PBEsol gives tetragonal ordered Sc0.6Ga0.2Al0.2N (space group I4mm, No. 107) (on the lattice of Sc3InAlN5) a lowest optical phonon at the zone centre (negative if imaginary) of -83.36 cm⁻¹. SevenNet-l3i5 (machine-learned potential) predicts that cubic ordered Zr3In0.5Ga0.5 (space group Pm-3, No. 200) has a longitudinal speed of sound in a polycrystal of 4.124 km/s, a transverse speed of sound in a polycrystal of 1.847 km/s and an elastic Debye temperature of 221.9 K. vdW-DF-cx predicts that Nb (space group Im-3m) (+2% biaxial strain in the (001) plane) has a density of states within about 0.2 eV of the Fermi level of 1.550 states/eV per atom, a mean Fermi velocity of 5.419 10⁵ m/s, an energy relative to the unstrained cell of 9.789 meV/atom and a mean in-plane stress, positive in tension of 4.030 GPa. r²SCAN predicts that orthorhombic Hf2Sb (space group Fmmm, No. 69) has a density of states within about 0.4 eV of the Fermi level of 0.589 states/eV per atom and a highest zone-centre vibration of the computed cell of 209.0 cm⁻¹. When MoO3 (orthorhombic alpha-MoO3, Pnma) is measured, the smallest direct gap is 3.2 eV (nanostructure, diffuse reflectance spectroscopy). HSE06 gives hexagonal molybdenum trioxide (space group P6_3, No. 173) (+1.2% biaxial strain in the (10-10) plane) a calculated smallest direct gap of 3.881 eV. LDA predicts that Ca2Cu2PAs (space group P-6m2) has a volume of 18.0 Å³ per atom. r²SCAN gives MgCd3S2Se2 (space group R3m) a hole mass (harmonic mean over directions) of 0.565 m_e. BEEF-vdW predicts that NaInO2 (space group P63/mmc) has a volume of 13.2 Å³ per atom. PET-OMat-S (machine-learned potential) predicts that monoclinic Sc4S3O3 (space group C2, No. 5) (on the lattice of Ti4S3O3) has a lowest optical phonon at the zone centre (negative if imaginary) of -66.88 cm⁻¹. r²SCAN predicts that Ti4N3 (space group Cmmm) has a volume of 10.7 Å³ per atom. HSE06 predicts that Mg4RhAu (space group P4/mmm) (remark: without LO-TO splitting) has a highest zone-center phonon frequency of 345 cm⁻¹. LDA predicts that tetragonal Hf4RhIn (space group P4/mmm, No. 123) has a formation energy of -0.42 eV per atom. r²SCAN gives rhombohedral Rb2ScInBr6 (space group R-3, No. 148) (remark: without LO-TO splitting) a highest zone-center phonon frequency of 221 cm⁻¹. MS0 predicts that orthorhombic ordered ZnS0.25Se0.5Te0.25 (space group Pmm2, No. 25) has a formation energy of -0.63 eV per atom. HSE06+D3(BJ) gives monoclinic BiRhI6 (space group C2, No. 5) (-2.25% uniaxial strain along [100]) (remark: doubtful: the k-points may have missed a band edge, or a crossing of bands) a calculated band gap of 1.72 eV. Experimentally, unstrained FeB (Pnma) has a volume of 8.23 Å³/atom (300 K, diffraction). r²SCAN predicts that FeB (space group Cmcm) (+1.2% biaxial strain in the (001) plane) has a volume of 8.2 Å³ per atom. HSE06 gives orthorhombic La3Y3Zn3AlGa2 (space group Imm2, No. 44) a formation energy of -0.50 eV per atom. DD-RSH-CAM predicts that Li2GeMoN4 (space group I-4) (+2% biaxial strain in the (001) plane, other dimensions held) has a calculated band gap of 3.37 eV. HSE06 gives rhombohedral MoPt3 (space group R-3m, No. 166) a density of states within about 0.2 eV of the Fermi level of 0.557 states/eV per atom and a mean Fermi velocity of 7.576 10⁵ m/s. r²SCAN predicts that rhombohedral ordered Hg0.2Zn0.8Se0.4Te0.6 (space group R3m, No. 160) (remark: without LO-TO splitting) has a highest zone-center phonon frequency of 218 cm⁻¹. optB86b-vdW gives Al2B (space group P-3m1) a formation energy of 0.00 eV per atom. DD-r2SCANH gives cubic ScGaF6 (space group Fm-3m, No. 225) (on the lattice of ScAlF6) a calculated band gap of 13.47 eV. r²SCAN gives orthorhombic K3F2Br (space group Immm, No. 71) (+4.5% uniaxial strain along [100], other dimensions held) (remark: without LO-TO splitting) a highest zone-center phonon frequency of 220 cm⁻¹. PET-MAD-S 1.6 (machine-learned potential) gives La2Al2S (space group R-3m) (remark: without LO-TO splitting) a highest zone-center phonon frequency of 380 cm⁻¹. r²SCAN predicts that In3Al2P4Sb (space group Imm2) (+0.8% uniaxial strain along [100]) has an energy relative to the unstrained cell of 0.491 meV/atom and a uniaxial stress, positive in tension of 0.782 GPa. SCAN+rVV10 gives trigonal In4GaAlAs6 (space group P3m1, No. 156) a volume of 26.2 Å³ per atom. r2SCAN+rVV10 predicts that trigonal Ti2SnS6 (space group P-3m1, No. 164) has a hole mass (harmonic mean over directions) of 0.261 m_e. PBEsol gives tetragonal ScNi2Ga2 (space group I4/mmm, No. 139) (remark: doubtful: the cell is unstable against strain in DFT) an elastic constant C11 of 111.1 GPa, an elastic constant C12 of 137.0 GPa, an elastic constant C13 of 114.7 GPa, an elastic constant C33 of 186.6 GPa and an elastic constant C44 of 57.04 GPa. WC gives tetragonal Y3Cu2Al (space group P4/mmm, No. 123) a volume of 20.9 Å³ per atom. HSE06 predicts that tetragonal Sr2Li3Al4Si (space group P-4m2, No. 115) (on the lattice of Sr2Zn3Al4Si) has a density of states within about 0.2 eV of the Fermi level of 0.339 states/eV per atom. HSE06 gives MnAu2Ga (space group Fm-3m) a net magnetic moment of 1.13 μB per atom. r²SCAN predicts that Mg2ScNbO6 (space group R3) (remark: without LO-TO splitting) has a highest zone-center phonon frequency of 773 cm⁻¹.